Compound & Space group & System & Functional & ΔH_f [eV atom⁻¹] & experiment \\
\hline
Al1 As2 Ga1 & P63mc & - & r2SCAN+rVV10 & -0.52 & - \\
C6 Hf7 O2 & P-3m1 & - & r²SCAN & -1.55 & - \\
Na1 O2 Y2 & I4/mmm & - & r2SCAN+rVV10 & -2.47 & - \\
PbAl2O4 & Pna21 & - & r²SCAN & -2.68 & - \\
Ga1 Os1 Sc2 & Fm-3m & - & r²SCAN & -0.58 & - \\
Co4 Mg1 Zr1 & F-43m & - & r²SCAN & -0.15 & - \\
Li6Al7O14 & R-3 & - & r²SCAN & -2.88 & - \\
Ca1 O4 Sc1 Tb1 & P212121 & - & r²SCAN & -3.65 & - \\
Ca1 Ge1 Mn1 O4 & Pnma & - & r²SCAN & -2.32 & - \\
Ga3 Ni8 Sn10 Zn3 & P2 & - & r²SCAN & -0.10 & - \\
Hf13 N12 Te12 & P2/m & - & r²SCAN & -1.37 & - \\
Ta4OsAu2 & I4/mmm & - & r²SCAN & -0.16 & - \\
nickel gallate (NiGa2O4) & P21/m & - & r2SCAN+U & -1.90 & - \\
Ca2 O7 Sr1 Ti2 & Cmc21 & - & r²SCAN & -3.42 & - \\
LiRhAl2 & Cmme & - & r²SCAN & -0.68 & - \\
Ti7WCu8P12 & Pm & - & r²SCAN & -0.69 & - \\
Ru1 Y2 & Pnnm & - & r²SCAN & -0.22 & - \\
B16 Cu16 Po1 S31 & P2 & - & r2SCANh & -0.44 & - \\
3R-tantalum disulfide & - & - & optB88-vdW & -1.14 & TaS2 (P63/mmc): formation enthalpy = -354 kJ/mol (powder, Kubaschewski's thermochemical tables) \\
Se5 Sr2 Te1 & Cmm2 & - & r²SCAN & -1.13 & - \\
Ce1 P2 Ru2 & I4/mmm & - & r²SCAN & -1.11 & - \\
Fe2P-type Pt2Ge & P-62m & non-spin-polarized & r²SCAN & -0.36 & - \\
Bi2Ga4O9 & Pbam & - & HSE & -1.70 & - \\
Bi2 Cd1 Ir11 Ni1 Pt1 Sn12 & P3m1 & - & r²SCAN & -0.22 & - \\